DFT results

formula; symmetry; system; method; remark; result; experimental value
RhTi2Mg; No. 99; P = 6 GPa; revTPSS; -; "density of states within about 0.2 eV of the Fermi level 0.447 states/eV per atom; mean Fermi velocity 3.622 10⁵ m/s"; -
NbMo5PtIr; Pmm2; -; GGA-PBEsol; -; "density of states within about 0.2 eV of the Fermi level 1.179 states/eV per atom; shear modulus (Hill average) 100.9 GPa; Young's modulus (Hill average) 270.7 GPa; Poisson's ratio (Hill average) 0.341; longitudinal speed of sound in a polycrystal 5.686 km/s; transverse speed of sound in a polycrystal 2.794 km/s"; -
BaRu2SiP; I4mm; -; HSE; -; density of states within about 0.2 eV of the Fermi level 0.340 states/eV per atom; -
InTa2C; No. 194; -; GGA-PBEsol; -; density of states within about 0.2 eV of the Fermi level 0.398 states/eV per atom; -
ordered Ta0.625Nb0.375; No. 123; -; HSE; -; density of states within about 0.2 eV of the Fermi level 1.229 states/eV per atom; -
AlIn2P3; No. 164; biaxially strained by -1% in the (0001) plane; r²SCAN+rVV10; -; "density of states within about 0.2 eV of the Fermi level 0.433 states/eV per atom; energy relative to the unstrained cell 1.685 meV/atom; mean in-plane stress, positive in tension -1.539 GPa"; -
Pd5In; P-6m2; on the lattice of Ag5In; optPBE-vdW; -; density of states within about 0.2 eV of the Fermi level 1.898 states/eV per atom; -
HfZr2Se3Te3; P3m1; at 1.5 GPa; MS-PBEl; -; density of states within about 0.2 eV of the Fermi level 0.229 states/eV per atom; -
SnZnZr; No. 194; -; AM05; -; density of states within about 0.2 eV of the Fermi level 0.797 states/eV per atom; -
ordered Sn0.5Ge0.5P0.5As0.5; No. 160; lattice fixed to that of ZnGePAs; r²SCAN; -; "density of states within about 0.2 eV of the Fermi level 0.586 states/eV per atom; mean Fermi velocity 7.100 10⁵ m/s; Drude plasma energy (mean over directions) 6.634 eV; Drude plasma energy (in the basal plane) 6.699 eV; Drude plasma energy (along c) 6.502 eV; resistivity times mean free path, ρλ (mean over directions) 9.285 10⁻¹⁶ Ω m²"; -
Pd2AuIn4; C2/m; -; mBEEF; -; density of states within about 0.2 eV of the Fermi level 0.388 states/eV per atom; -
TaTi2WC4; No. 160; -; TM; -; density of states within about 0.2 eV of the Fermi level 0.336 states/eV per atom; -
Pd3RhSc4; No. 123; -; PBEsol+SOC; doubtful; density of states within about 0.2 eV of the Fermi level 0.606 states/eV per atom; -
InAuZr; No. 186; -; rSCAN; -; density of states within about 0.2 eV of the Fermi level 0.267 states/eV per atom; -
Cu3BaO4; No. 65; +1.5% axial strain in the [001] direction; BEEF-vdW; -; "density of states within about 0.2 eV of the Fermi level 0.280 states/eV per atom; spin polarisation near the Fermi level 11.59 %; largest spin moment on one atom 0.327 μB; energy relative to the unstrained cell 0.472 meV/atom; uniaxial stress, positive in tension 0.855 GPa"; -
BiNi6V; No. 123; biaxially strained by -3% in the (001) plane; WC; -; density of states within about 0.2 eV of the Fermi level 0.786 states/eV per atom; -
ZnGeSb; P-3m1; -; r²SCAN; -; density of states within about 0.2 eV of the Fermi level 0.171 states/eV per atom; -
PdAgCu; P3m1; -; AM05; -; "density of states within about 0.2 eV of the Fermi level 0.411 states/eV per atom; mean Fermi velocity 7.332 10⁵ m/s"; -
VMo; Fd-3m; -; WC; -; "density of states within about 0.2 eV of the Fermi level 0.835 states/eV per atom; mean Fermi velocity 5.389 10⁵ m/s"; -
Pt2LaSi; No. 166; -; GGA-PBEsol; -; "density of states within about 0.2 eV of the Fermi level 0.447 states/eV per atom; mean Fermi velocity 6.169 10⁵ m/s; shear modulus (Hill average) 35.04 GPa; Young's modulus (Hill average) 96.22 GPa; elastic constant C11 205.1 GPa; elastic constant C12 111.5 GPa"; -
AlAg3; No. 187; -; r²SCAN; -; "density of states within about 0.2 eV of the Fermi level 0.207 states/eV per atom; mean Fermi velocity 10.88 10⁵ m/s; shear modulus (Hill average) 37.18 GPa; Young's modulus (Hill average) 99.86 GPa; elastic constant C11 154.1 GPa; elastic constant C12 80.53 GPa"; -
Sn4S5; No. 87; -; HSEsol; -; density of states within about 0.2 eV of the Fermi level 0.332 states/eV per atom; -
Mo4Se3; No. 166; -; r²SCAN; -; density of states within about 0.2 eV of the Fermi level 0.505 states/eV per atom; -
Co2B; No. 140; biaxially strained by +1.6% in the (001) plane; optB88-vdW; -; "density of states within about 0.2 eV of the Fermi level 1.146 states/eV per atom; spin polarisation near the Fermi level -51.03 %; largest spin moment on one atom 0.934 μB"; unstrained Co2B (tetragonal CuAl2-type, I4/mcm): ordered moment = 0.8 μB (for Co)
Ni2CoY3; No. 123; -; GGA-PBEsol; -; "density of states within about 0.2 eV of the Fermi level 0.585 states/eV per atom; spin polarisation near the Fermi level 5.14 %; shear modulus (Hill average) 39.22 GPa; Young's modulus (Hill average) 103.3 GPa; elastic constant C11 154.2 GPa; elastic constant C12 61.01 GPa"; -
Ga2AgGe; No. 123; -; r²SCAN; doubtful: it relaxed to a cell whose proportions differ from the given one's by over 8%; "density of states within about 0.2 eV of the Fermi level 0.327 states/eV per atom; mean Fermi velocity 12.17 10⁵ m/s; shear modulus (Hill average) 4.41 GPa; Young's modulus (Hill average) 12.96 GPa; elastic constant C11 80.32 GPa; elastic constant C12 68.87 GPa"; -
AuSi; No. 71; lattice fixed to that of CuSi; MS-PBEl; -; "density of states within about 0.2 eV of the Fermi level 0.179 states/eV per atom; mean Fermi velocity 8.902 10⁵ m/s"; -
hcp Sn; P63/mmc; -; HISS; -; density of states within about 0.2 eV of the Fermi level 0.410 states/eV per atom; -
Sc2GeS; No. 166; -; GGA-PBEsol; -; "density of states within about 0.2 eV of the Fermi level 0.340 states/eV per atom; mean Fermi velocity 4.141 10⁵ m/s"; -
CdGaF6; R-3; -; r²SCAN+SOC; -; density of states within about 0.2 eV of the Fermi level 1.143 states/eV per atom; -
IrTi3Ta2; No. 166; -; SCAN+rVV10; -; density of states within about 0.2 eV of the Fermi level 0.845 states/eV per atom; -
Zn4OTe3; P-43m; +3% biaxial strain in the (001) plane, other dimensions held; AM05; -; "density of states within about 0.2 eV of the Fermi level 0.230 states/eV per atom; energy relative to the unstrained cell 14.98 meV/atom; mean in-plane stress, positive in tension 3.325 GPa"; -